According to Boltzmann equation in r²SCAN+rVV10, CdBe2Se3 (cadmium beryllium selenide) (No. 36) (temperature: 300) has a mean lattice thermal conductivity at 300 K by the Boltzmann equation in r2SCAN of 11.05 W/(m K), a lattice thermal conductivity in its worst direction at 300 K by the Boltzmann equation in r2SCAN of 9.88 W/(m K), a ratio of the best direction's lattice thermal conductivity to the worst's at 300 K by the Boltzmann equation in r2SCAN of 1.25, a mean width of the phonons, as a share of their frequency, at 300 K by the Boltzmann equation in r2SCAN of 0.70 % and a share of the lattice thermal conductivity that is tunnelling between modes at 300 K by the Boltzmann equation in r2SCAN of 1.31 %.

At the r²SCAN+D4 level, 1T-zirconium ditelluride shows a shear modulus of 18 GPa and a Young's modulus of 43 GPa.

At the r²SCAN level, HfFeGe (hafnium iron germanide) (No. 189) shows a spin polarisation of the current, negative for the minority spin of -18 %, a lowest plasma frequency of any direction of 1.97 eV, a highest plasma frequency of any direction of 2.80 eV, a resistivity times mean free path of 27.2 10⁻¹⁶ Ω m², a resistivity times mean free path, along the best axis of 19.2 10⁻¹⁶ Ω m² and a resistivity times mean free path, along the worst axis of 34.4 10⁻¹⁶ Ω m².

At the HSE level, Zn2WO4 (C2/c) shows a birefringence at 248 nm on HSE06's bands of 0.436 and a refractive index at 248 nm on HSE06's bands of 2.15.

According to r²SCAN, Cu6GeWS8 (No. 216) has a volume of 19 Å³ per atom. Experimentally, Cu6GeWS8 (P63mc) has a volume of 18.98 Å³/atom (diffraction).

At the r²SCAN+rVV10 level, the (0001) face of Sc2CBr2 (No. 166) shows a surface energy of 0.1 J/m².

At the G0W0 from r²SCAN (with r²SCAN's spin-orbit coupling added) level, Mg5SeS4 (I4/mmm) shows a computed least direct gap by G0W0 with spin-orbit coupling of 4.56 eV and a computed excess of the least direct gap over the band gap by G0W0 with spin-orbit coupling of 0.15 eV.

At the Boltzmann equation in r²SCAN+rVV10 level, rock salt strontium oxide (No. 225) shows a share of the lattice thermal conductivity that is tunnelling between modes at 300 K by the Boltzmann equation in r2SCAN of 0.73 %, a ratio of the best direction's lattice thermal conductivity to the worst's at 300 K by the Boltzmann equation in r2SCAN of 1.00, a lattice thermal conductivity in its worst direction at 300 K by the Boltzmann equation in r2SCAN of 15.69 W/(m K), a mean width of the phonons, as a share of their frequency, in r2SCAN with dispersion forces at 300 K of 2.7 % and a mean lattice thermal conductivity in r2SCAN with dispersion forces at 300 K of 15.69 W/(m K). In experiments on it, the thermal conductivity is 12 W/(m K) (300 K).